Calculated properties

HSE06 run on ScAlN₂ (scandium aluminum nitride) (C2/m) finished: calculated smallest direct gap = 2.881 eV
LDA+SOC run on Ba2Hf2Se3Te3 (P-6m2), at 4 GPa finished: calculated Eg = 0.00 eV
PBEsol run on WMoTe₄ (tungsten molybdenum telluride), two-dimensional crystal, -0.75% in-plane uniaxial strain perpendicular to the shortest lattice vector finished: CBM depth below vacuum = 3.63 eV
PET-OMat-S (machine-learned potential) run on Nb-Ru-Co compound Nb₂Ru₃Co₃ (P-4m2), +0.5% axial strain in the [100] direction finished: average volume per atom = 13.6 A^3/atom
revPBE run on Li-Pd-Al compound LiPdAl₂ (Fm-3m) finished: lowest zone-center optical phonon frequency (negative if imaginary) = 178.6 cm^-1
PBEsol run on Pd-Ni-Al compound PdNi₆Al (P4/mmm), -1.6% (001) biaxial strain finished: DOS within ~0.2 eV of EF = 1.288 states/eV per atom, spin polarization around the Fermi energy = -55.22 %, largest atomic spin magnetic moment = 0.438 μ_B, strain energy = 4.622 meV/atom, mean in-plane stress σ∥ (positive = tensile) = -4.034 GPa
PET-OMAD-S (machine-learned potential) run on Ti₅CN₄ (R-3m), -2% (0001) biaxial strain finished: strain energy = 12.00 meV/atom, mean in-plane stress σ∥ (positive = tensile) = -10.29 GPa
MACE-MPA-0+D3(BJ) (machine-learned potential) run on Sb₂SSeI₂ (Pmn2₁) finished: lowest zone-center optical phonon frequency (negative if imaginary) = 23.81 cm^-1
GW (G0W0 from PBE) run on MgS (magnesium sulfide) (F-43m) finished: calculated smallest direct gap = 5.138 eV
PET-OMat-S (machine-learned potential) run on C14 ScFe2 (P63/mmc), +2% biaxial strain in the (0001) plane finished: strain energy = 6.435 meV/atom, mean in-plane stress σ∥ (positive = tensile) = 3.689 GPa
Tersoff (force field) run on GeSi₁₃ (R3m) finished: arithmetic mean of the Voigt and Reuss shear moduli = 52.38 GPa, VRH Young's modulus = 133.0 GPa, elastic stiffness constant C11 = 176.9 GPa, elastic stiffness constant C12 = 61.54 GPa, elastic stiffness constant C13 = 49.99 GPa, elastic stiffness constant C33 = 187.8 GPa
MACE-MPA-0+D3(BJ) (machine-learned potential) run on CuBiPCl (P3m1) (remark: doubtful: it relaxed to a cell whose proportions differ from the given one's by over 8%) finished: average volume per atom = 20.0 A^3/atom
PBEsol run on orthorhombic LaVO₃, FM finished: net magnetization = 0.40 μB/atom
r²SCAN run on Ag2Ta4O11 (R-3c) finished: crystallographic density Dx = 8.955 g/cm³, nearest-neighbor distance averaged over all atoms = 2.052 angstrom, unit-cell parameter a = 6.223 angstrom, cell parameter along the c axis = 37.01 angstrom, ⟨dNN⟩ (Ag site, 7-fold coordination) = 2.649 angstrom; vs measured: a = 6.21, c = 36.871 Å
MACE-MPA-0 (machine-learned potential) run on C14 ZrMn₂ (P6₃/mmc) finished: average volume per atom = 14.5 A^3/atom
PBE run on α-quartz GeO2 (P3221), +2.4% biaxial strain in the (0001) plane finished: strain energy = 2.807 meV/atom, mean in-plane stress σ∥ (positive = tensile) = 1.518 GPa